[PET-OMat-S (machine-learned potential)] La2S2Te (space group I4/mmm, no. 139), at 2 GPa: V/N = 29 Å³/atom
[DFT-PBEsol] ScTiBiAlO6 (space group R3, no. 146), +1.6% biaxial strain in the (0001) plane, other dimensions held: net magnetic moment μ = 0.1 μB/atom
[DFT-r2SCAN] In5AlAs6 (space group Cm), +1.5% uniaxial strain along [100]: a-axis length = 22.27 Å, b-axis length = 4.265 Å, c-axis length = 7.366 Å, density = 5.254 g/cm3, average nearest-neighbor distance ⟨d_NN⟩ = 2.585 Å, shortest In–X distance (X in the first shell) = 2.617 Å
[SevenNet-0 (machine-learned potential)] Cu5Ta3 (space group P-6m2, no. 187): c11 = -40.24 GPa, c12 = 389.8 GPa, c13 = 122.7 GPa, c33 = 325.9 GPa, c44 = 7.97 GPa
[LDA (VWN)] Cd2MgS3 (space group P3m1, no. 156): harmonic average of the effective mass of holes over crystal directions = 0.374 m_0
[DFT-PBEsol] Pb4SSe3 (space group R-3m), +1% uniaxial strain along [11-20]: c-axis length = 41.75 Å, density = 8.196 g/cm3, average nearest-neighbor distance ⟨d_NN⟩ = 3.014 Å, shortest S–X distance (X in the first shell) = 2.965 Å, longest center-to-vertex distance in the S coordination polyhedron = 2.977 Å, mean lateral strain ε_lat = -0.324 %
[DFT (LDA)] tetragonal PbTiO3: theoretical VBM–CBM gap = 1.9 eV
[DFT-PBE] InAlAsSb (space group Pmm2, no. 25), -1.2% biaxial strain in the (001) plane: V/N = 29 Å³/atom
[MACE-MPA-0 (machine-learned potential)] HfZrNb2Si4 (space group Pmm2, no. 25) (remark: without LO-TO splitting): ω_max(Γ) = 367 cm^-1
[GW (G₀W₀@PBE)] SnSi2Ge3 (space group Imm2, no. 44): theoretical VBM–CBM gap = 0.7 eV
[DFT-PBE] Li2ScBiS4 (space group C2/m): V/N = 20 Å³/atom
[PBE+D3] Cd2ZnTe3 (space group Cm, no. 8), Cm order (remark: doubtful: it includes the strain energy of another functional's geometry): heat of formation = -0.4 eV/atom
[SevenNet-0 (machine-learned potential)] As4N3F3 (space group C2/m, no. 12): lowest zone-center optical phonon frequency (negative if imaginary) = -324.0 cm^-1
[revTPSS] Cd5ZnS6 (space group P3m1, no. 156), -0.5% biaxial strain in the (0001) plane: theoretical VBM–CBM gap = 1.4 eV
[DFT-PBE] K2Pb2Se5 (space group C2/c) (remark: doubtful): harmonic average of the effective mass of holes over crystal directions = 0.754 m_0
[DFT-r2SCAN] Ca3Fe2Ge4O14 (space group P321, no. 150): highest spin moment of any atom = 3.960 μ_B
[DFT-PBEsol] YScN2 (space group C2/m, no. 12), +2% biaxial strain in the (001) plane: longest center-to-vertex distance in the N coordination polyhedron = 2.440 Å, (001) out-of-plane strain = -0.964 %
[DFT-PBE] GaAs: V/N = 24 Å³/atom; vs observed: volume 22.59 Å³/atom (diffraction)
[PBE+D3(BJ)] B1 LiCl, -1% biaxial strain in the (001) plane: strain energy = 1.241 meV/atom, average in-plane stress (tensile positive) = -0.876 GPa
[DFT-PBE] InGaN2 (space group Cm, no. 8), +0.5% uniaxial strain along [010]: theoretical lowest direct bandgap = 0.349 eV; vs observed: In0.5Ga0.5N (alloy, wurtzite, P63mc): band gap 1.75 eV (film, 295 K, optical absorption)
[PET-OMAD-S (machine-learned potential)] Pt3PdSi4 (space group Pm), +2.25% biaxial strain in the (010) plane: V/N = 15 Å³/atom
[PBE+D3] Be3ZnS3Se (space group R3m, no. 160): heat of formation = -0.9 eV/atom
[DFT-PBEsol] LiInTe2 (space group R3m, no. 160), +2% biaxial strain in the (0001) plane: strain energy = 4.364 meV/atom, average in-plane stress (tensile positive) = 1.162 GPa
[LAK] HfZr3S8 (space group P-4m2, no. 115): theoretical VBM–CBM gap = 1.4 eV